Calculated properties

## In$_{3}$Ga$_{2}$PAs$_{4}$ (Imm2)
DFT (PBE) results
unit-cell parameter a: 4.210 Å
b-axis lattice constant: 4.221 Å
c: 29.94 Å
D$_{calc}$: 5.084 g/cm3
mean distance to the closest neighbouring atom: 2.567 Å
minimum first-shell coordination distance d$_{min}$ of P: 2.463 Å

## CsCNS (Pnma), +0.5% biaxial strain in the (001) plane
DFT (PBEsol) results
maximum distance from Cs to its first-shell neighbors: 3.364 Å
lattice strain perpendicular to the (001) planes: -0.280 %

## ordered In$_{0.5}$Ga$_{0.5}$Te (I4/mcm), +3.6% biaxial strain in the (001) plane
CHGNet 0.3.0 (machine-learned potential) results
strain energy per atom: 3.339 meV/atom
mean in-plane stress σ$_{∥}$ (positive = tensile): 0.554 GPa

## CaPbNb$_{2}$O$_{6}$ (P4/mmm)
DFT (PBEsol) results
D$_{calc}$: 6.817 g/cm3
mean distance to the closest neighbouring atom: 2.158 Å
unit-cell parameter a: 4.001 Å
c: 8.050 Å
average of the 6 shortest interatomic distances from the Nb site: 2.005 Å

## Na5NiSO2 (P4/mmm)
DFT (PBEsol) results
formation energy: -1.08 eV atom⁻¹

## FePdNi$_{2}$ (Pmm2)
EAM (force field) results
mean atomic volume: 12.2 Å3/atom

## Ta2O5 (Pmm2)
DFT (PBE) results
mean atomic volume: 12.5 Å3/atom
observed: Ta2O5 (Pmmm): volume = 12.73 Å³/atom (diffraction)

## Bi5SbSe3Te3 (P3m1)
rVV10 results
mean atomic volume: 33.2 Å3/atom

## RbF (Fm$\bar{3}$m), on the lattice of KF
DFT (PBEsol) results
mean distance to the closest neighbouring atom: 2.649 Å
average of the 6 shortest interatomic distances from the Rb site: 2.649 Å

## Sn$_{5}$Ge$_{7}$ (Cm)
r2SCAN meta-GGA results
calculated energy gap: 0.00 eV

## B$_{2}$NP (C2/m)
PET-OMat-S+D3(BJ) (machine-learned potential) results
formation energy: -0.26 eV atom⁻¹

## CdSnO$_{2}$ (P4mm)
PBE+D3(BJ) results
calculated lowest direct band-gap energy E$_{dir}$: 1.089 eV

## NbSn$_{3}$S$_{4}$Se$_{4}$ (Pm)
r2SCAN meta-GGA results
D(E) averaged from about 0.4 eV below to about 0.4 eV above E$_{F}$: 0.298 states/eV per atom

## Nb$_{2}$O$_{5}$ (Pmm2), +1.6% biaxial strain in the (010) plane
HSE06@PBE results
calculated lowest direct band-gap energy E$_{dir}$: 3.942 eV
observed: unstrained Nb2O5 (orthorhombic, Pbam): band gap = 3.5 eV

## IrSbTe (Pca2$_{1}$)
SCAN results
remark: doubtful: it includes the strain energy of another functional's geometry
formation energy: -0.51 eV atom⁻¹

## Fe$_{2}$CoPt$_{2}$Ru$_{3}$ (Pmm2)
DFT (PBE) results
net spin moment: 0.75 μB per atom

## NaLiAl$_{2}$O$_{4}$ (C222$_{1}$)
MACE-MPA-0 (machine-learned potential) results
mean atomic volume: 12.0 Å3/atom

## LiPdGa$_{2}$ (Fm$\bar{3}$m), +2.4% biaxial strain in the (001) plane
DFT (PBEsol) results
softest optical mode frequency at q = 0 (negative if unstable): 138.6 1/cm

## SrBaHf2O6 (P4/mmm)
r2SCAN meta-GGA results
mean atomic volume: 14.3 Å3/atom

## α-quartz GeO2 (P3121), -1.2% biaxial strain in the (0001) plane
DFT (PBE) results
strain energy per atom: 0.925 meV/atom
mean in-plane stress σ$_{∥}$ (positive = tensile): -0.891 GPa

## geikielite (MgTiO$_{3}$) (R$\bar{3}$), at 2.5 GPa
DFT (PBEsol) results
unit-cell parameter a: 5.031 Å
c: 13.77 Å
D$_{calc}$: 3.968 g/cm3
mean distance to the closest neighbouring atom: 1.895 Å
minimum first-shell coordination distance d$_{min}$ of Ti: 1.861 Å
maximum distance from Ti to its first-shell neighbors: 2.086 Å
observed: MgTiO3 (geikielite, ilmenite type, R-3) at ambient pressure: a = 5.054, c = 13.898 Å (299 K, X-ray diffraction); MgTiO3 (rhombohedral, R-3) at ambient pressure: density = 3.84 g/cm³

## Ga2SeS (P63mc), -1.5% biaxial strain in the (0001) plane
r2SCAN+D3(BJ) results
mean atomic volume: 22.4 Å3/atom

## EuNdB$_{12}$ (Fm$\bar{3}$m)
PBE+U results
formation energy: -0.48 eV atom⁻¹

## Pb$_{2}$HfTiO$_{6}$ (R3m)
DFT (PBEsol) results
remark: without LO-TO splitting
ω$_{max}$(Γ): 809 1/cm